Compound; Symmetry; Case; Method; Remark; Result; observed
InGa₃N₄; P4̄3m; -; DFT-r2SCAN; -; calculated band gap 1.29 eV; InGa3N4 (alloy, P63mc): band gap 2.55 eV (film, 105 nm, 295 K, optical transmission)
SnHfO₃; R3̄; -1.5% (0001) biaxial strain; DFT (LDA); -; electron effective mass 0.97 m_e; -
MgHgIn₄S₈; F4̄3m; +1.5% (110) biaxial strain; DFT-r2SCAN; -; volume 23.4 Å³/atom; -
NbTaSi; Ima2; -; MACE-MPA-0 (machine-learned potential); -; lowest optical phonon at the zone centre (negative if imaginary) 88.88 cm⁻¹; -
HfTi₃C₂N₂; Pmm2; -; GFN1-xTB (tight binding); without LO-TO splitting; highest zone-center phonon 575 cm-1; -
Fe₆CoPt; P4/mmm; ε_[110] = -3.6%, uniaxial; DFT-PBE; -; "density of states within about 0.2 eV of the Fermi level 0.638 states/eV per atom; spin polarisation near the Fermi level -46.54 %; largest spin moment on one atom 2.732 μB; energy relative to the unstrained cell 7.606 meV/atom; uniaxial stress, positive in tension -5.518 GPa"; -
alpha-quartz germanium dioxide; -; +2.4% (0001) biaxial strain; DFT-PBE; -; "energy relative to the unstrained cell 2.807 meV/atom; mean in-plane stress, positive in tension 1.518 GPa"; -
antiperovskite Mn₃AlN; -; -; DFT-PBEsol; doubtful; formation energy -0.43 eV/atom; -
La₅LuO₉; R3; -; DFT-PBEsol; -; "density 7.288 g/cm³; mean distance to the nearest neighbour 2.334 Å; lattice constant a 6.673 Å; lattice constant c 17.96 Å; mean distance from the Lu site to its 4 nearest neighbours 2.184 Å"; -
Li₃BiO₄; Pmn2₁; -; BLYP; -; formation energy -1.60 eV/atom; -
PtNi₆; C2/m; nonmagnetic calculation; DFT-PBE; doubtful; density of states within about 0.4 eV of the Fermi level 2.105 states/eV per atom; -
PbSb2O6-type strontium metaantimonate; P3̄1m; -; DFT-PBE; -; electron effective mass 0.41 m_e; -
CrTaC₂; P4/mmm; -; DFT-PBE; -; magnetic moment 0.56 μB/atom; -
AlI3; -; sheet, +3% biaxial strain in its plane; DFT-PBE; -; ionization potential 6.41 eV; -
alpha-Sn; Fd-3m; -; DFT-PBE; without LO-TO splitting; highest zone-center phonon 175 cm-1; Sn (alpha (diamond cubic), Fd-3m): highest zone-centre phonon 196.7 cm⁻¹ (film, 300 K, Raman mapping)
CaSrSn2O6; P4/mmm; -; DFT-PBE; doubtful; hole mass (harmonic mean over directions) 1.026 m_e; -
RuRhCo₂; P3m1; -1.5% (0001) biaxial strain; PET-OMat-S (machine-learned potential); -; "energy relative to the unstrained cell 8.535 meV/atom; mean in-plane stress, positive in tension -7.486 GPa"; -
NiO; Fm-3m; -0.8% biaxial strain in the (110) plane; MACE-MPA-0 (machine-learned potential); not the ground state; "energy relative to the unstrained cell 1.494 meV/atom; mean in-plane stress, positive in tension -3.131 GPa"; -
3R graphite (carbon); -; +1% (0001) biaxial strain; rev-vdW-DF2; -; "energy relative to the unstrained cell 6.012 meV/atom; mean in-plane stress, positive in tension 11.84 GPa"; -
PbSrTi₂O₆; P6̄m2; -; DFT-r2SCAN; -; volume 13.5 Å³/atom; -
BaSrTi2O6; I4mm; +3% uniaxial strain along [100]; rigid-ion Morse (force field); doubtful; "energy relative to the unstrained cell 7.971 meV/atom; uniaxial stress, positive in tension 6.672 GPa"; -
CoNi₃; R3̄m; ε_[0001] = -1%, uniaxial; PET-OMat-S (machine-learned potential); -; volume 10.7 Å³/atom; -
Li2PtIn; F-43m; -; DFT-r2SCAN; -; "density of states within about 0.2 eV of the Fermi level 0.338 states/eV per atom; mean Fermi velocity 9.204 10⁵ m/s; shear modulus (Hill average) 24.61 GPa; Young's modulus (Hill average) 66.98 GPa; elastic constant C11 92.01 GPa; elastic constant C12 74.30 GPa"; -
Cu₂GaAlO₄; P3̄m1; -; SevenNet-l3i5+D3(BJ) (machine-learned potential); -; "elastic constant C44 29.78 GPa; Poisson's ratio (Hill average) 0.332; longitudinal speed of sound in a polycrystal 6.718 km/s; transverse speed of sound in a polycrystal 3.373 km/s; elastic Debye temperature 514.2 K"; -
Ge₂As₂Te₅; P3̄m1; ε_[112̄0] = -1.5%, uniaxial; HSE06@PBE; doubtful: the k-points may have missed a band edge, or a crossing of bands; calculated smallest direct gap 0.564 eV; -
TiRuO3; R3c; -; DFT-PBE; -; formation energy -1.97 eV/atom; -
NbSiC2; P63mc; -; DFT-PBE; -; formation energy 0.10 eV/atom; -
HfTaNbC₃; I4mm; -; DFT-PBEsol; -; volume 11.3 Å³/atom; -
SiGeO₄; P2₁; +1.5% (001) biaxial strain; DFT-HSE06; -; calculated smallest direct gap 6.196 eV; -
B1 indium nitride; -; ε_[001] = -1.6%, uniaxial; DFT-PBEsol; without LO-TO splitting; highest zone-center phonon 341 cm-1; InN (F-43m): highest zone-centre phonon 457 cm⁻¹ (film, Raman scattering)
LiNiO2; P4/mmm; -; DFT-PBE; -; "lattice constant a 2.896 Å; lattice constant c 3.836 Å; density 5.038 g/cm³; mean distance to the nearest neighbour 1.918 Å; shortest distance from Li to its first shell of neighbours 1.918 Å; longest distance from Li to its first shell of neighbours 2.048 Å"; LiNiO2 (layered, R-3m): density 4.8 g/cm³ (theoretical (crystallographic) density)
L10 FePt; P4/mmm; at 10 GPa; DFT-PBEsol; -; magnetic moment 1.58 μB/atom; FePt (P4/mmm) at ambient pressure: net moment 1.7 μB/atom